We ran optB88-vdW on MoReS4 [No. 187] (at 2 GPa) and found that its volume is 17.6 Å³/atom.

We ran DFT-r2SCAN on ScTaO4 [No. 36] (+3% uniaxial strain along [010]) and found that its volume is 12.8 Å³/atom.

When Ti2VS4Se2 [P3m1] is calculated with PBE+D3(BJ), the volume is 18.3 Å³/atom.

We ran CHGNet 0.3.0 (machine-learned potential) on ordered Sn0.25Ge0.5Si0.25O2 [No. 2] (+1% biaxial strain in the (001) plane) and found that its volume is 10.0 Å³/atom.

When Si2GeN4 [No. 1] (-0.5% uniaxial strain along [010]) is calculated with DFT-r2SCAN, the volume is 11.0 Å³/atom.

When FeZnAsCl [No. 8] is calculated with PBE+D3(BJ), the volume is 22.3 Å³/atom.

We ran DFT-PBEsol on Hf3Pt [No. 194] (at 5 GPa) and found that its volume is 18.7 Å³/atom.

We ran DFT-r2SCAN on Cu3S2 [No. 99] and found that its volume is 15.1 Å³/atom.

We ran DFT-PBE on La3Ni13B2 [No. 191] and found that its volume is 13.5 Å³/atom.

We ran PET-OMat-S (machine-learned potential) on Fe2CoNi [P4/mmm] (-1.5% biaxial strain in the (001) plane) and found that its volume is 11.3 Å³/atom.

We ran DFT-PBEsol on AgCuSn2 [No. 156] and found that its volume is 20.3 Å³/atom.

When BiAs [No. 160] is calculated with DFT-PBEsol, the volume is 27.2 Å³/atom.

When Na2Sb2O3S3 [No. 146] is calculated with DFT-PBEsol, the volume is 18.5 Å³/atom.

We ran PET-OMat-S (machine-learned potential) on In4NAsSb2 [No. 160] and found that its volume is 29.3 Å³/atom.

We ran SevenNet-0+D3(BJ) (machine-learned potential) on SbGaAlN3 [No. 9] and found that its volume is 12.9 Å³/atom.

We ran MACE-MPA-0 (machine-learned potential) on CuZnSn2O6 [No. 146] (at 16 GPa) and found that its volume is 10.9 Å³/atom.

We ran r²SCAN+rVV10 on AuO2 [R-3m] and found that its volume is 12.3 Å³/atom.

We ran SevenNet-l3i5 (machine-learned potential) on ordered W0.75Mo0.25Ge0.25Si1.75 [No. 8] (+2.4% biaxial strain in the (001) plane) and found that its volume is 14.3 Å³/atom.

Experimentally, unstrained BiFeO3 (R3c) has a volume of 12.46 Å³/atom (298 K, diffraction). We ran SevenNet-l3i5 (machine-learned potential) on rhombohedral BiFeO3 [No. 161] (+0.5% biaxial strain in the (0001) plane) and found that its volume is 13.0 Å³/atom.

We ran PET-OMat-S+D3(BJ) (machine-learned potential) on Hg2NBr [No. 160] and found that its volume is 24.1 Å³/atom.

We ran PBE+D3(BJ) on ordered GaTe0.25Se0.5S0.25 [No. 156] (-3.6% biaxial strain in the (0001) plane) and found that its volume is 23.8 Å³/atom.

When ordered Mo0.75W0.25Te2 [No. 44] (-2% biaxial strain in the (010) plane) is calculated with r²SCAN+rVV10, the volume is 25.0 Å³/atom.

Measurements on NaInSe2 (R-3m) find a volume of 23.79 Å³/atom (diffraction). We ran MACE-MPA-0 (machine-learned potential) on NaInSe2 [No. 166] and found that its volume is 24.7 Å³/atom.

We ran PET-OMAD-S+D3(BJ) (machine-learned potential) on ordered InSe0.5S0.5 [No. 11] and found that its volume is 22.6 Å³/atom.